Computed values

TeSe (C2), (100) slab, 16.7 Å film by MS2 (remark: doubtful: it includes the strain energy of another functional's geometry) -> surface energy 0.4 J/m2
rock-salt sodium chloride by PBEsol+D3(BJ) -> calculated widest gap near the Fermi level 5.300 eV, calculated gap between filled and empty levels 5.300 eV [expt.: band gap = 8.5 eV (rock-salt, approximate)]
ZnSnAsP (Cc) by r²SCAN -> formation energy -0.3 eV/atom
Ga2AsSb (Pmm2), Ge substituting for As (site 1 of 2), 1 in 6 by PBE -> calculated gap between filled and empty levels 0.000 eV
InGa5N6 (R3), Si substituting for Ga (site 3 of 3), 1 in 10 by MS2 (remark: doubtful: it includes the strain energy of another functional's geometry) -> substitution energy -0.4 eV
Sn2GeSi (P3m1), Vac_Sn^0 defect (next to 1 Ge and 3 Si), 32-atom cell by PBEsol -> density of states within about 0.4 eV of the Fermi level 0.268 states/eV per atom
CuIn2O4 (Fd-3m), In_i^0 defect, 28-atom cell by PBE -> largest shift of a host atom 0.932 Å
GeSi2O6 (C2), Al_Si defect, 12.5% Al by PBE+D3(BJ) -> net spin moment of the cell 1 μB, largest spin moment on one atom 0.232 μB
CsTl3Pb4Br12 (Pm) by AM05 -> formation energy -1.1 eV/atom
Mn3Ge (P63/mmc) by PET-OMat-S (machine-learned potential) -> formation energy -0.1 eV/atom
Ta3NbS8 (Pmm2), N_i^0 defect, 24-atom cell, from the pure elements by optB88-vdW (remark: doubtful: it includes the strain energy of another functional's geometry) -> formation energy 1.1 eV
Hf4ZrSe10 (C2/m), ultrathin sheet, 2 layers by PBE+D3(BJ) -> cleavage energy 0.5 J/m2
TlSbSn2O6 (Amm2), (010) slab, 8.6 Å film by PBEsol -> electron affinity 3.7 eV
alpha-HGaO2 (Pnma), (010) surface, 6.0 Å film by revTPSS -> calculated band gap 3.2 eV [expt.: HGaO2 (Pnma): band gap = 5.27 eV (film)]
IrSbS (Pmn21), (100) slab, 5.8 Å film by LDA -> mean distance to the nearest neighbour 2.343 Å, distance between the film's outermost nuclei 3.850 Å, shortest distance between two atoms 2.215 Å
RuCo5 (C2/m), (100) slab, 12.2 Å film by r²SCAN -> work function 5.1 eV
GaAl3As3Bi (R3m), neutral Al vacancy (next to 1 As and 3 Bi), 32-atom cell by optB88-vdW (remark: doubtful: the moment doesn't fit the electron count, so bands are partly filled on this k-mesh) -> calculated gap between filled and empty levels 0.000 eV
NaSn2 (C2/m), Vac_Sn^0 defect (site 5 of 5), 24-atom cell, Na-rich by PBE (remark: doubtful: it includes the strain energy of another functional's geometry) -> formation energy 0.7 eV
Fe2Mn (P-3m1), (0001) surface, 6.0 Å film by PBEsol (remark: not the ground state; doubtful) -> density of states within about 0.2 eV of the Fermi level 1.358 states/eV per atom, spin polarisation near the Fermi level -15.37 %, largest spin moment on one atom 1.268 μB
TiSi (Cmmm), (010) surface, 6.3 Å film by revPBE (remark: doubtful: it includes the strain energy of another functional's geometry) -> surface energy 1.0 J/m2
SnSiGe2 (I-42d), neutral Si vacancy, under -3% of biaxial strain in the (001) plane, 32-atom cell, from the pure elements by PET-MAD-S 1.6+D3(BJ) (machine-learned potential) -> formation energy 2.0 eV
AgCuAl (Imm2), (100) surface, 9.1 Å film by optB86b-vdW -> density of states within about 0.2 eV of the Fermi level 0.388 states/eV per atom
Cs2PtC2 (P-3m1), Cu_Pt defect, 1 in 6 by SevenNet-0 (machine-learned potential) -> substitution energy 0.8 eV
K3Au3Sb2 (R-3m), Zn_Au defect, 1 in 12 by PBE -> lattice constant a 6.306 Å, lattice constant c 21.85 Å, mean distance from the doped site to its 2 nearest neighbours 2.625 Å, change in volume per atom -0.645 %